Computed values

Q: What does HSE06 give for MgY2Ag (#99)?
A: The computed band gap is 0.00 eV.

Q: What does RS-DDH give for Mg2PbCl6 (#162) ((0001) biaxial strain, ε∥ = +3%, ε⊥ = 0)?
A: The computed smallest direct gap is 6.191 eV.

Task: estimate the MACE-MPA-0+D3(BJ) (machine-learned potential) result for CuZnInSe3 (Cm).
Answer: shear modulus (Hill average) 21.02 GPa, Young's modulus (Hill average) 56.67 GPa, Poisson's ratio (Hill average) 0.348, longitudinal speed of sound in a polycrystal 4.019 km/s, transverse speed of sound in a polycrystal 1.941 km/s and elastic Debye temperature 225.7 K
Experiment gives CuZnInSe3 (alloy, F-43m) a Debye temperature of 223 K (calorimetric, fit of Cp/T against T² below 6 K).

Task: estimate the rVV10 result for ZrSnSe2Te2 (#10).
Answer: density 5.706 g/cm³, mean distance to the nearest neighbour 2.842 Å, lattice constant a 6.362 Å, lattice constant b 3.900 Å, lattice constant c 7.317 Å and β of the conventional cell 92.49 °

Q: What does r2SCAN give for Ca2YRuO6 (#12) (remark: not the ground state)?
A: The largest spin moment on one atom is 2.103 μB.

Task: estimate the HSE06 result for HgZn4S3Se2 (Imm2).
Answer: formation energy -0.76 eV/atom

Q: What does HSE06 give for Sc3CoGaAl2SnGe (#46)?
A: The formation energy is -0.65 eV/atom.

Task: estimate the PBEsol result for V2Ni2Au (#127).
Answer: computed band gap 0.00 eV